C15H26O3S [P1] | LDA | calculated energy gap: 4.2 eV
C₄H₅NO₄S [P1̄] | HSE06+D3(BJ) | atomic volume: 10 Å3/atom; vs experiment: volume = 10.29 Å³/atom (150 K, diffraction)
Zn4S3Se [P-4m2] | Stillinger-Weber (force field) | atomic volume: 21 Å3/atom
Ir5Al [P4/mmm] | PBEsol | atomic volume: 14 Å3/atom
AuAlSe2 [I-42d] | PBEsol | density ρ: 6.656 g/cm³ | ⟨dNN⟩: 2.454 angstrom | lattice parameter a: 5.831 angstrom | lattice parameter c: 11.21 angstrom | average Au-site bond length (4 nearest neighbors): 2.578 angstrom
LiNbTe2 [P63/mmc] | WC | lowest optical phonon frequency at Γ (imaginary shown as negative): 35.90 cm^-1
Lu₂MnIr₄As₃ [P4̄m2], on the lattice of La2MnIr4As3 | HSE06 | net magnetic moment μ: 0.4 μB/atom
La₂Cu₂O₅ [Pbam] | r2SCAN | lattice parameter a: 5.438 angstrom | b-axis lattice constant: 10.50 angstrom | lattice parameter c: 3.894 angstrom | density ρ: 7.242 g/cm³ | ⟨dNN⟩: 2.034 angstrom | shortest center-to-vertex distance in the Cu coordination polyhedron: 1.897 angstrom; vs experiment: a = 5.546, b = 10.472, c = 3.88 Å (296 K, diffraction, on the paper's own axes)
L10 AuCu, -4.5% biaxial strain in the (100) plane | MACE-MPA-0 (machine-learned potential) | energy relative to the unstrained structure: 14.70 meV atom⁻¹ | average in-plane stress (tensile positive): -2.975 GPa
21H-silicon carbide, -1.5% biaxial strain in the (0001) plane | PBEsol | lowest optical phonon frequency at Γ (imaginary shown as negative): 43.82 cm^-1 | orientationally averaged electronic relative permittivity εr,∞: 7.112 | orientationally averaged refractive index in the long-wavelength limit: 2.667 | signed birefringence (nε − nω): 0.066; vs experiment: unstrained SiC (moissanite, P63mc): size of the birefringence = 0.043 (synthetic); unstrained SiC (phase not stated): electronic permittivity = 6.52 (300 K); unstrained SiC (α, P63mc): refractive index = 2.68
C₁₈H₁₀F₆ [P1̄] | rVV10 | atomic volume: 10 Å3/atom; vs experiment: volume = 10.45 Å³/atom (183 K, diffraction)
CuIn₂PtO₆ [R3] | PBEsol | DOS near EF (about ±0.2 eV): 0.401 states/eV per atom | spin polarization near EF: -91.26 % | largest on-site spin moment: 0.523 μ_B
Nb₇Ge [I4/mmm], -3% uniaxial strain along [110] | PBEsol | atomic volume: 17 Å3/atom
Sc2Te [P-3m1], on the lattice of Sc2Se | vdW-DF3-opt1 | DOS near EF (about ±0.2 eV): 1.023 states/eV per atom
ordered LaAs₀.₅Sb₀.₃₇₅P₀.₁₂₅ [I4/mmm], +1.5% uniaxial strain along [001] | SOGGA | atomic volume: 30 Å3/atom
Hf2Zr2TiO10 [R3m] | r2SCAN | calculated energy gap: 2.4 eV
C₁₀H₁₄O₄Pt [P1̄], at 1.5 GPa | rVV10 (remark: doubtful) | hole eff. mass (directional harmonic avg.): 1.847 m_e
WV₂O₆ [P4₂/mnm], +1.5% uniaxial strain along [100] | HSE06 (remark: doubtful) | calculated energy gap: 1.4 eV
MgSc₂TiO [P4/mmm], on the lattice of MgSc2ZrO | LDA | DOS near EF (about ±0.2 eV): 0.782 states/eV per atom
TiTaMo₅ [Fmm2] | BEEF-vdW | atomic volume: 16 Å3/atom
NbW2S2Se4 [P3m1] | rev-vdW-DF2 | atomic volume: 21 Å3/atom
FeNi₃ [P4/mmm], on the lattice of FePt3 | rVV10 | DOS near EF (about ±0.4 eV): 1.770 states/eV per atom | spin polarization near EF: -14.43 % | largest on-site spin moment: 3.332 μ_B | magnetocrystalline anisotropy energy (positive for an easy axis): 0.024 meV atom⁻¹ | Ku: 0.248 MJ/m³ | atomic orbital magnetic moment (most magnetic element): 0.090 μ_B; vs experiment: unstrained FeNi3 (Pm-3m): ordered moment = 2.75 μB (for Fe, neutron diffraction); unstrained FeNi3 (Pm-3m): magnetic anisotropy constant = -0.0025 MJ/m³ (K1, slowly cooled, atomically ordered)
In₂GaPAs₂ [I4̄m2] | MACE-MPA-0 (machine-learned potential) | compression modulus: 60 GPa
Cu4In3Bi [C2/c] | PBEsol | formation enthalpy: 0.0 eV per atom
Hg₃SeTe₂ [Cm], Imm2 order | PBEsol | calculated energy gap: 0.0 eV
HfPd6Al [Cmmm], Cmmm order | mBEEF (remark: doubtful: it includes the strain energy of another functional's geometry) | ΔE relative to the P4/mmm configuration: 14.43 meV atom⁻¹
TiRuSi [Pnma], +1% uniaxial strain along [010] | r2SCAN | energy relative to the unstrained structure: 0.713 meV atom⁻¹ | stress along the uniaxial loading direction (positive for tension): 1.623 GPa
RbLi₂AsCl₆ [R3̄] | SevenNet-l3i5 (machine-learned potential) | formation enthalpy: -1.4 eV per atom
Sc4PdPt2Ga [R-3m] | PBEsol (remark: without LO-TO splitting) | ω_max(Γ): 243 cm^-1
MnCu14Sn [P4/mmm] | SevenNet-l3i5 (machine-learned potential) | arithmetic mean of the Voigt and Reuss shear moduli: 35.13 GPa | VRH-averaged elastic modulus E: 97.17 GPa | elastic modulus C11: 201.1 GPa | elastic modulus C12: 92.14 GPa | elastic modulus C13: 124.9 GPa | elastic modulus C33: 159.0 GPa
SnGeSi₁₀ [P3m1] | MS0 | atomic volume: 21 Å3/atom
NbW₃Se₆Te₂ [P6̄m2], +1.6% uniaxial strain along [1-100] | mBEEF | DOS near EF (about ±0.4 eV): 0.240 states/eV per atom